Crystal & Space group & Case & measured & Method & Mean atomic volume [Å3/atom] \\
\hline
Cu$_{2}$CdSnO$_{4}$ & C2/m & - & - & MACE-MPA-0 (machine-learned potential) & 15 \\
Cu$_{2}$InGaO$_{4}$ & Pnnm & - & - & PET-OMat-S+D3(BJ) (machine-learned potential) & 12 \\
HfTi$_{4}$S$_{3}$Se$_{7}$ & P3m1 & under biaxial strain of +1.2% in the (0001) plane & - & r2SCAN+D3(BJ) & 22 \\
AuCoAs$_{2}$ & P$\bar{3}$m1 & - & - & DFT-PBE & 17 \\
Hf$_{3}$NbO$_{8}$ & Amm2 & under biaxial strain of +2.25% in the (001) plane & - & WC & 11 \\
K$_{2}$Mn$_{3}$PdO$_{6}$ & R$\bar{3}$m & - & - & PBE+U & 18 \\
NbZn$_{2}$ & Fd$\bar{3}$m & - & NbZn2 (P63/mmc): volume = 15.02 Å³/atom (diffraction) & r2SCAN+SOC & 15 \\
VNbO4 & I-4m2 & -0.5% biaxial strain in the (100) plane & - & DFT-PBEsol & 12 \\